[DFT-HSE06] RuPt8 (space group I4/mmm), (110) face, 11.7 Å film: theoretical energy gap = 0.00 eV
[DFT-r2SCAN] Sr2HfPtO6 (space group C2/m): theoretical maximum gap around the Fermi energy = 2.179 eV, theoretical occupied-unoccupied gap = 2.179 eV
[OFR2] Ge2ZrTiO6 (space group R3m), substitutional Li impurity at the Ge site (LiGe) (site 2 of 2), 1 in 6 (remark: doubtful): total magnetization of the cell = 0.125 μB, maximum atom-resolved spin moment = 0.089 μB
[DFT-r2SCAN] LiCaMgSiN3 (space group C2/m), S substituting for N (4-fold site), 1 in 12: theoretical maximum gap around the Fermi energy = 2.308 eV, theoretical occupied-unoccupied gap = 0.778 eV; vs lab value: LiCaMgSiN3 (C2/m): band gap 4.6 eV (powder, doped, UV/vis reflectance edge)
[HSE06+D3] MgAl2Se4 (space group R-3m), isolated sheet, 1 layer: CBM depth below vacuum = 3.17 eV
[WC] TiTa2Ru4Al (space group R-3m), (11-20) surface, 10.9 Å film: electronic density of states near the Fermi level (within about 0.2 eV) = 0.519 states/eV per atom
[DFT-PBEsol] TiSi3TaC5 (space group P3m1), neutral C vacancy defect (VC) (site 1 of 5), 40-atom cell: electronic density of states near the Fermi level (within about 0.4 eV) = 0.204 states/eV per atom
[DFT-r2SCAN] In7AlAs3Sb5 (space group P3m1), neutral Al interstitial, 48-atom cell: largest displacement magnitude among host-lattice atoms = 0.337 Å
[DFT-r2SCAN] rutile-type ZrO2 (space group P42/mnm), neutral O interstitial, 24-atom cell: largest displacement magnitude among host-lattice atoms = 0.713 Å
[DFT-r2SCAN] HfTiIrAl8 (space group I4/mmm): E_form = -0.53 eV per atom
[BEEF-vdW] MgYAu4Zn2 (space group R-3m), (11-20) surface, 9.0 Å film: vacuum work function = 4.43 eV
[DFT-HSE06] BaCo2Ge2 (space group I4/mmm), (100) face, 9.9 Å film: theoretical energy gap = 0.00 eV
[MS-B86bl] In2SeS (space group P63mc), sheet, 1 layer (remark: doubtful): CBM depth below vacuum = 4.21 eV
[r²SCAN+SOC] InGa3N2As2 (space group Pm), substitutional Sn impurity at the As site (SnAs) (next to 3 Ga and 1 In), 1 in 8: electronic density of states near the Fermi level (within about 0.4 eV) = 0.118 states/eV per atom
[MACE-MPA-0 (machine-learned potential)] BaSr3Au8Al4Sn4 (space group I4mm): E_form = -0.62 eV per atom
[BEEF-vdW] Ta2NbVN4 (space group P-6m2), substitutional Mn impurity at the vanadium site (Mn(V)), 1 in 4: maximum atom-resolved spin moment = 3.016 μB
[LDA (VWN)] CoPt2Al4 (space group R-3m), (0001) face, 6.8 Å film (remark: doubtful: the average over energy may be far from the value at the Fermi level itself, and can even change the other way): electronic density of states near the Fermi level (within about 0.2 eV) = 0.211 states/eV per atom
[DFT-HSE06] LaYP2 (space group P4/mmm), substitutional Gd impurity at the Y site (GdY), 1 in 8: energy of substitution = 0.15 eV
[DFT (LDA)] K2HOBr (space group P21/m), (100) face, 12.6 Å film: ionization potential (IP) = 4.76 eV
[DFT (LDA)] Ba5Bi2O2 (space group C2/m), substitutional Te impurity at the Bi site (TeBi), 1 in 8: theoretical maximum gap around the Fermi energy = 0.808 eV, theoretical occupied-unoccupied gap = 0.000 eV
[DD-PBE0] cubic lanthanum oxide, substitutional Sr impurity at the La site (SrLa) (site 1 of 2), 1 in 16: theoretical occupied-unoccupied gap = 0.000 eV
[DFT-HSE06] Ni3Ag3Sn2 (space group Pmm2), neutral Sn vacancy (site 2 of 2), 32-atom cell, from the pure elements (remark: doubtful: it includes the strain energy of another functional's geometry): formation enthalpy = 1.86 eV
[LAK] RhSbO4 (space group P21/c): theoretical maximum gap around the Fermi energy = 1.160 eV, theoretical occupied-unoccupied gap = 1.160 eV
[DFT-HSE06] CoPd2Al3 (space group P4/mmm), (110) face, 6.2 Å film (remark: doubtful): vacuum work function = 4.85 eV
[DFT-HSE06] CaZrIr2Al (space group I-4m2), (100) face, 8.4 Å film (remark: doubtful: it includes the strain energy of another functional's geometry): γ_surf = 1.43 J/m²
[HSEsol] BaMg6Zn4 (space group P-6m2) (remark: doubtful): electronic density of states near the Fermi level (within about 0.4 eV) = 0.327 states/eV per atom
[DFT-r2SCAN] Cr3AgO8 (space group P-1), neutral Cu interstitial defect (Cu(i)), 36-atom cell: total magnetization of the cell = 10 μB, maximum atom-resolved spin moment = 2.445 μB
[DFT-PBEsol] La2IrRhP2O2 (space group P-4m2), substitutional Mo impurity at the Rh site (MoRh), 1 in 4: electronic density of states near the Fermi level (within about 0.4 eV) = 0.262 states/eV per atom
[DFT-PBEsol] Na4GaI5 (space group C2/m), (100) face, 13.1 Å film: ionization potential (IP) = 4.77 eV
[PBEsol+DMFT] Ru2Ir3Co2 (space group C2/m), (100) face, 4.3 Å film: largest persistent d-electron local moment in the paramagnet = 1.255 μB, highest instantaneous on-site magnetic moment of the d electrons = 1.799 μB, quasiparticle mass enhancement = 2.292
[DFT-PBEsol] SiC2N4 (space group Pn-3m), substitutional Re impurity at the Si site (ReSi), 1 in 8: theoretical maximum gap around the Fermi energy = 1.667 eV, theoretical occupied-unoccupied gap = 0.000 eV
[HISS+SOC] Hf2S3Te (space group C2/m), isolated sheet, 2 layers (remark: doubtful: this k-mesh is coarse for a metal): ionization potential (IP) = 5.54 eV